Calculated properties

Compound, Symmetry, Case, Method, Remark, Result, measured
ordered In0.25Ga0.75Se0.5S0.5, "P3m1, #156", +1.2% biaxial strain parallel to (10-10), PBE+D3(BJ), -, lattice constant c 16.08 Å; density 4.602 g/cm³; mean distance to the nearest neighbour 2.454 Å; shortest distance from S to its first shell of neighbours 2.389 Å; longest distance from S to its first shell of neighbours 2.511 Å; strain normal to the (10-10) plane -0.441 %, -
CdFeO2, P4/mmm, at 4.5 GPa, DFT-PBEsol, doubtful, lattice constant c 3.035 Å, -
4H-ZnS, -, -0.8% biaxial strain parallel to (10-10), DFT-PBEsol, -, lattice constant c 12.29 Å; density 4.255 g/cm³; mean distance to the nearest neighbour 2.309 Å; shortest distance from Zn to its first shell of neighbours 2.307 Å; longest distance from Zn to its first shell of neighbours 2.315 Å; strain normal to the (10-10) plane 0.692 %, "unstrained ZnS (4H, P63mc): a = 3.81, c = 12.46 Å; unstrained ZnS (phase not stated): density 4.09 g/cm³ (300 K)"
Ba3Au2O6, "I4/mmm, #139", -, DFT-PBEsol, doubtful, lattice constant c 21.87 Å, -
Zn5S3Te2, R3m, -3% uniaxial strain along [11-20], DFT-PBEsol, -, lattice constant c 49.25 Å; density 5.071 g/cm³; mean distance to the nearest neighbour 2.388 Å; shortest distance from Zn to its first shell of neighbours 2.295 Å; longest distance from Zn to its first shell of neighbours 2.623 Å; mean transverse strain 0.865 %, -
K2NiF4-type Sr2MoO4, -, +0.8% biaxial strain parallel to (100), DFT-PBEsol, -, lattice constant c 12.91 Å; density 5.716 g/cm³; mean distance to the nearest neighbour 2.125 Å; shortest distance from O to its first shell of neighbours 1.931 Å; longest distance from O to its first shell of neighbours 2.107 Å; strain normal to the (100) plane -0.374 %, "unstrained Sr2MoO4 (K2MgF4 type, I4/mmm): a = 3.92, c = 12.84 Å"
beta-Si3N4, P63/m, +1.5% biaxial strain in the (11-20) plane, DFT-PBEsol, -, lattice constant c 2.955 Å; density 3.118 g/cm³; mean distance to the nearest neighbour 1.744 Å; shortest distance from Si to its first shell of neighbours 1.738 Å; longest distance from Si to its first shell of neighbours 1.761 Å; strain normal to the (11-20) plane -1.111 %, "unstrained Si3N4 (P63/m): a = 7.609, c = 2.908 Å (diffraction); unstrained Si3N4 (β, P63/m): density 3.198 g/cm³ (powder, X-ray density, X-ray diffraction)"
HgBa2CuO4, P4/mmm, +0.5% uniaxial strain along [100], DFT-PBEsol, -, lattice constant c 9.565 Å; density 6.990 g/cm³; mean distance to the nearest neighbour 2.139 Å; shortest distance from Ba to its first shell of neighbours 2.697 Å; longest distance from Ba to its first shell of neighbours 2.887 Å, "unstrained HgBa2CuO4 (P4/mmm): a = 3.883, c = 9.513 Å (oxygen content 4+δ)"
ordered K0.5Rb0.5AuO2, "Amm2, #38", -3% biaxial strain parallel to (001), DFT-PBEsol, -, lattice constant c 12.32 Å; density 6.095 g/cm³; mean distance to the nearest neighbour 2.193 Å; shortest distance from Rb to its first shell of neighbours 2.728 Å; longest distance from Rb to its first shell of neighbours 2.856 Å; strain normal to the (001) plane 2.437 %, -
CsKH6PbO6, "R3, #146", -, DFT-r2SCAN, doubtful, lattice constant c 12.87 Å, -
Ag2CO3, "C2/m, #12", -, DFT-PBEsol, doubtful, lattice constant c 6.971 Å, -
ordered W0.5Mo0.5N, "P3m1, #156", +1% biaxial strain parallel to (10-10), DFT-PBE, -, lattice constant c 6.422 Å; density 10.66 g/cm³; mean distance to the nearest neighbour 2.012 Å; shortest distance from Mo to its first shell of neighbours 2.023 Å; longest distance from Mo to its first shell of neighbours 2.073 Å; strain normal to the (10-10) plane -1.144 %, -
PbSnS2, "R-3m, #166", +1% biaxial strain parallel to (11-20), DFT-PBEsol, -, lattice constant c 20.38 Å; density 6.481 g/cm³; mean distance to the nearest neighbour 2.898 Å; shortest distance from S to its first shell of neighbours 2.881 Å; longest distance from S to its first shell of neighbours 2.974 Å; strain normal to the (11-20) plane -0.749 %, "unstrained PbSnS2 (teallite, GeS type, Pnma): density 6.501 g/cm³ (298 K, X-ray diffraction)"
WTeO6, "P4/mmm, #123", -, DFT-PBE, doubtful, lattice constant c 7.645 Å, -
NiCuAl2, "P4/mmm, #123", +0.5% biaxial strain parallel to (100), DFT-PBEsol, -, lattice constant c 5.916 Å; density 5.947 g/cm³; mean distance to the nearest neighbour 2.500 Å; shortest distance from Cu to its first shell of neighbours 2.559 Å; longest distance from Cu to its first shell of neighbours 2.958 Å; strain normal to the (100) plane -0.562 %, -
CdZnSi2O6, R3, -1.5% uniaxial strain along [1-100], DFT-PBEsol, -, lattice constant c 14.54 Å; density 5.643 g/cm³; mean distance to the nearest neighbour 1.833 Å; shortest distance from Zn to its first shell of neighbours 1.956 Å; longest distance from Zn to its first shell of neighbours 1.967 Å; mean transverse strain 0.463 %, -